Calculated properties

At the r2SCAN level, Zn2Cd2MgO5 (Cm, no. 8) shows an electron effective mass m* of 0.18 m₀.
At the r2SCAN level, CuAg2FrS2 (C2/m, no. 12) shows a directionally averaged hole effective mass (harmonic mean) of 0.692 m₀, an arithmetic mean of the Voigt and Reuss shear moduli of 7.58 GPa, an aggregate Young's modulus Y (VRH) of 18.86 GPa, a polycrystalline Poisson's ratio ν (Hill average) of 0.244 and a polycrystalline P-wave velocity of 2.105 km/s.
At the r2SCAN+SOC level, WNb4 (I4/m, no. 87) shows a cell volume per atom of 18 A^3/atom.
According to rMS-RPBEl, AlCsSe2 (Immm, no. 71) (8 GPa) has a cell volume per atom of 27 A^3/atom.
At the BLYP level, RbLiPbF6 (P312) (on the lattice of RbLiGeF6) shows an electron effective mass m* of 1.17 m₀.
According to HSE06, AsInPbCl6 (P312, no. 149) has a calculated bandgap energy of 2.9 eV.
According to HISS+SOC, RuTa4 (I4/m, no. 87) has a cell volume per atom of 17 A^3/atom.
According to PBEsol, Mn3Co2PtNi2 (Fmm2) (remark: doubtful) has a density of states within about 0.4 eV of the Fermi energy of 1.169 states/eV per atom and a maximum local spin moment of 2.797 μB.
According to LDA (VWN), hcp Ni has a density of states within about 0.2 eV of the Fermi energy of 2.000 states/eV per atom, an average Fermi velocity of 1.961 10⁵ m/s, a spin polarization ratio near the Fermi energy of -82.54 % and a maximum local spin moment of 0.619 μB. Experiment gives Ni (fcc, Fm-3m) an ordered moment of 0.6 μB (for Ni, 0 K, neutron diffraction).
According to LDA, Ti2N2O (P-3m1, no. 164) (remark: doubtful: the gap is so narrow that the bands may be inverted) has an electron effective mass m* of 0.69 m₀.
According to GFN1-xTB (tight binding), In4GaYN6 (P3) has an arithmetic mean of the Voigt and Reuss shear moduli of 18.45 GPa, an aggregate Young's modulus Y (VRH) of 49.88 GPa, a single-crystal elastic constant C11 of 99.70 GPa, a single-crystal elastic constant C12 of 58.20 GPa, a single-crystal elastic constant C13 of 23.99 GPa and a single-crystal elastic constant C33 of 98.70 GPa.
According to RPA@PBEsol, IrCoRhV (Pmmm, no. 47) (remark: doubtful: it includes the strain energy of another functional's geometry) has a formation energy from the elements of -0.3 eV atom⁻¹.
At the MS-B86bl level, CuTbC2 (Amm2, no. 38) shows a calculated bandgap energy of 0.0 eV.
At the r2SCAN+rVV10 level, Nb2FePb3O9 (P-3m1, no. 164) shows a total magnetic moment per atom of 0.3 μB per atom.
At the PBEsol level, Zr3GeO8 (I-42m, no. 121) shows a cell volume per atom of 11 A^3/atom. In the lab, it shows a volume of 10.91 Å³/atom (diffraction).
According to PBEsol, Mg4IrAuIn2 (P-6m2) has a K_0 of 82 GPa.
At the GLLB-SC level, Al7GaP2As6 (Pm, no. 6) (remark: doubtful) shows an electron effective mass m* of 0.34 m₀.
At the PBEsol level, MoCo3B2 (P6/mmm) (on the lattice of NbCo3B2) (remark: doubtful) shows a total magnetic moment per atom of 0.0 μB per atom.
At the PBEsol level, Cu3Au-type Ir3Hf shows a cell volume per atom of 15 A^3/atom. In experiments on it, the volume is 15.23 Å³/atom (diffraction).
At the r2SCAN level, NiY2Ge3 (P6/mmm, no. 191) (-1.5% equibiaxial strain in (11-20)) shows a density of states within about 0.4 eV of the Fermi energy of 0.350 states/eV per atom, a strain energy E_s of 5.861 meV per atom and a mean biaxial stress (tension positive) of -3.149 GPa.
At the PET-OMat-S (machine-learned potential) level, Ta2W3Ti2 (R-3m) (on the lattice of Ta2W3Mo2) shows a K_0 of 201 GPa.
According to LC-ωPBE, TiCaH6 (R-3, no. 148) has a calculated direct gap E_g,dir of 5.161 eV.
According to PBEsol, CaNaP (F-43m, no. 216) has a 193 nm refractive index of 0.987, a k (193 nm) of 1.561, a directionally averaged long-wavelength refractive index of 2.466 and a birefringence n_∥ − n_⊥ relative to the optic axis of 0.000.
According to TASK, TiSnPtS6 (R3) (+2% biaxial strain in the (0001) plane) has a calculated bandgap energy of 0.9 eV.